First-principles data

As measured, ZnCO3 (R-3c) has a bulk modulus of 124 GPa (compression equation of state). With SCAN, we obtain for smithsonite (ZnCO3) (space group R-3c) a bulk modulus B of 138 GPa.
In the lab, YNi2B2C (I4/mmm) shows a bulk modulus of 180 GPa (body-centred tetragonal borocarbide, single crystal, resonant ultrasound spectroscopy). Calculations on YNi2B2C (space group I4/mmm) with HSE06 yield a bulk modulus B of 194 GPa.
Experiment gives KF (Fm-3m) a bulk modulus of 30.2 GPa (NaCl structure). Calculations on KF (space group Fm-3m) with revPBE yield a bulk modulus B of 23 GPa.
Calculations on Ti4Ni2O (space group Fd-3m) with r2SCANh yield a bulk modulus B of 178 GPa.
As measured, CaTiSiO5 (C2/c) has a bulk modulus of 131.4 GPa (titanite A2/a, isothermal, high-pressure A2/a phase, fit to data above 3.6 GPa, K' fixed at 4, high-pressure X-ray diffraction). Calculations on CaTiSiO$_5$ (space group C2/c) with optB88-vdW yield a bulk modulus B of 130 GPa.
When TmZn (Pm-3m) is measured, the bulk modulus is 70.7 GPa (300 K). With optB86b-vdW, we obtain for TmZn (space group Pm-3m) a bulk modulus B of 71 GPa.
Measurements on CsF (Fm-3m) find a bulk modulus of 23.5 GPa (NaCl structure, 298 K, adiabatic). Calculations on rocksalt CsF (space group Fm-3m) with PET-MAD, Reuss's bound at 300 K, on a structure that the potential relaxed and DFT didn't yield a bulk modulus B of 21 GPa.
When Mo (Im-3m) is measured, the bulk modulus is 261 GPa (293 K). With vdW-DF2, we obtain for Mo a bulk modulus B of 226 GPa.
With LDA, we obtain for cubic BaZrO$_3$ a bulk modulus B of 175 GPa.
With optB86b-vdW, we obtain for Zr$_2$SnC MAX phase (space group P6$_3$/mmc) a bulk modulus B of 136 GPa.
With vdW-DF2, Reuss's bound, as under hydrostatic pressure, we obtain for BaV$_2$O$_6$·H$_2$O (space group P2$_1$2$_1$2$_1$) a bulk modulus B of 31 GPa.
In experiments on YTiO3 (Pnma), the bulk modulus is 163 GPa (GdFeO3-type perovskite, isothermal, from high-pressure compression). With r2SCAN+rVV10, we obtain for perovskite YTiO3 (space group Pnma) a bulk modulus B of 199 GPa.
With optB88-vdW, we obtain for K$_2$Cd(CN)$_4$ (space group Fd-3m) a bulk modulus B of 18 GPa.
In the lab, Mg(OH)2 (P-3m1) shows a bulk modulus of 39.6 GPa (brucite). Calculations on brucite (Mg(OH)$_2$) with LDA yield a bulk modulus B of 72 GPa.
As measured, Cu6Sn5 (C2/c) has a bulk modulus of 84.4 GPa (ultrasonic pulse-echo). With vdW-DF2, we obtain for Cu6Sn5 (space group C2/c) a bulk modulus B of 50 GPa.
When CaSi2O5 (C2/c) is measured, the bulk modulus is 178.2 GPa (titanite A2/a, isothermal, A2/a phase stable above about 0.2 GPa, K' fixed at 4, high-pressure X-ray diffraction). With revPBE, we obtain for titanite-type CaSi2O5 (space group C2/c) a bulk modulus B of 153 GPa.